Simulation summary

At the DFT-PBE level, LaScO3 (lanthanum scandate) (P-6m2) (in the LaYO3 lattice) shows a calculated VBM–CBM gap of 1.30 eV. Measurements on unstrained LaScO3 (Pnma) find a band gap of 6.0 eV (onset of optical conductivity).
At the hybrid DFT (HSE06) level, galena (lead(II) sulfide) shows a calculated VBM–CBM gap of 0.85 eV. Measurements on PbS (Fm-3m) find a band gap of 0.4 eV (galena).